Hf2Nb3N5 (space group R-3m)
functional: PET-MAD-S 1.6 (machine-learned potential)
shear modulus (VRH average): 106.0 GPa
isotropic Young's modulus in the Voigt–Reuss–Hill (VRH) scheme: 275.7 GPa
second-order elastic constant C11: 360.9 GPa
second-order elastic constant C12: 143.8 GPa
second-order elastic constant C13: 182.3 GPa
second-order elastic constant C33: 337.4 GPa

NaMnF3 (space group Pm-3m)
functional: MACE-MPA-0 (machine-learned potential)
shear modulus (VRH average): 25.87 GPa
isotropic Young's modulus in the Voigt–Reuss–Hill (VRH) scheme: 68.20 GPa
highest Γ-point phonon frequency of the simulation cell: 512.7 cm⁻¹
ν (Hill average): 0.318
speed of sound (longitudinal, polycrystalline): 5.684 km s⁻¹
transverse elastic wave velocity in the polycrystal: 2.936 km s⁻¹

wurtzite ZnS (space group P63mc), started as wurtzite
functional: Stillinger-Weber (force field)
shear modulus (VRH average): 22.24 GPa
isotropic Young's modulus in the Voigt–Reuss–Hill (VRH) scheme: 61.03 GPa
second-order elastic constant C11: 111.2 GPa
second-order elastic constant C12: 64.93 GPa
second-order elastic constant C13: 63.09 GPa
second-order elastic constant C33: 111.2 GPa
experimental value: shear modulus = 33.3 GPa (single crystal), Young's modulus = 87.3 GPa (single crystal), C11 = 124 GPa (wurtzite (2H), single crystal, 298 K), C12 = 66.3 GPa, C13 = 50.9 GPa, C33 = 138 GPa (single crystal, ultrasonic)

ZrNbSi2 (space group Pm, #6)
functional: MACE-MPA-0 (machine-learned potential)
shear modulus (VRH average): 97.77 GPa
isotropic Young's modulus in the Voigt–Reuss–Hill (VRH) scheme: 246.0 GPa
ν (Hill average): 0.258
speed of sound (longitudinal, polycrystalline): 7.035 km s⁻¹
transverse elastic wave velocity in the polycrystal: 4.017 km s⁻¹
θD from the mean sound velocity: 522.4 K

Sn2GeSi (space group P-4m2)
functional: GFN1-xTB (tight binding)
shear modulus (VRH average): 15.84 GPa
isotropic Young's modulus in the Voigt–Reuss–Hill (VRH) scheme: 43.99 GPa
second-order elastic constant C11: 82.78 GPa
second-order elastic constant C12: 60.32 GPa
second-order elastic constant C13: 55.31 GPa
second-order elastic constant C33: 84.05 GPa

ordered Mg0.5Zn0.5O (space group P3m1, #156)
functional: SevenNet-l3i5 (machine-learned potential)
shear modulus (VRH average): 42.77 GPa
isotropic Young's modulus in the Voigt–Reuss–Hill (VRH) scheme: 114.7 GPa
relative total energy (Cm phase taken as zero): -0.92 meV/atom
ν (Hill average): 0.341
speed of sound (longitudinal, polycrystalline): 6.574 km s⁻¹
transverse elastic wave velocity in the polycrystal: 3.231 km s⁻¹

ordered SnS0.5Se0.5 (space group R-3m, #166)
functional: PET-MAD-S 1.6 (machine-learned potential)
shear modulus (VRH average): 26.82 GPa
isotropic Young's modulus in the Voigt–Reuss–Hill (VRH) scheme: 68.73 GPa
second-order elastic constant C11: 86.97 GPa
second-order elastic constant C12: 29.90 GPa
second-order elastic constant C13: 40.93 GPa
second-order elastic constant C33: 73.59 GPa

Co2HfGa2 (space group I4/mmm, #139)
functional: MACE-MPA-0 (machine-learned potential)
shear modulus (VRH average): 39.98 GPa
isotropic Young's modulus in the Voigt–Reuss–Hill (VRH) scheme: 110.5 GPa
second-order elastic constant C11: 166.4 GPa
second-order elastic constant C12: 137.5 GPa
second-order elastic constant C13: 154.3 GPa
second-order elastic constant C33: 220.0 GPa

Co2Cu3 (space group R-3m, #166)
functional: SevenNet-l3i5 (machine-learned potential)
shear modulus (VRH average): 47.96 GPa
isotropic Young's modulus in the Voigt–Reuss–Hill (VRH) scheme: 132.4 GPa
second-order elastic constant C11: 267.1 GPa
second-order elastic constant C12: 149.8 GPa
second-order elastic constant C13: 126.3 GPa
second-order elastic constant C33: 319.5 GPa

zinc-blende GaAs (space group F-43m, #216)
functional: GGA-PBEsol
shear modulus (VRH average): 43.17 GPa
isotropic Young's modulus in the Voigt–Reuss–Hill (VRH) scheme: 107.2 GPa
second-order elastic constant C11: 109.3 GPa
second-order elastic constant C12: 49.17 GPa
second-order elastic constant C44: 55.02 GPa
experimental value: shear modulus = 46.6 GPa, Young's modulus = 123 GPa, C11 = 118.77 GPa (zincblende, single crystal, 298 K, adiabatic), C12 = 53.2 GPa (zincblende, single crystal, pure), C44 = 59.4 GPa (zincblende, single crystal, pure)

Co2Pt2SnSb (space group R3m, #160)
functional: PET-OMat-S (machine-learned potential)
shear modulus (VRH average): 9.99 GPa
isotropic Young's modulus in the Voigt–Reuss–Hill (VRH) scheme: 29.16 GPa
second-order elastic constant C11: 136.8 GPa
second-order elastic constant C12: 112.5 GPa
second-order elastic constant C13: 107.0 GPa
second-order elastic constant C33: 139.3 GPa

NaYF4 (space group R-3m, #166), constrained to the NaInF4 lattice
functional: LDA
shear modulus (VRH average): 44.41 GPa
isotropic Young's modulus in the Voigt–Reuss–Hill (VRH) scheme: 115.0 GPa
second-order elastic constant C11: 189.2 GPa
second-order elastic constant C12: 74.22 GPa
second-order elastic constant C13: 60.56 GPa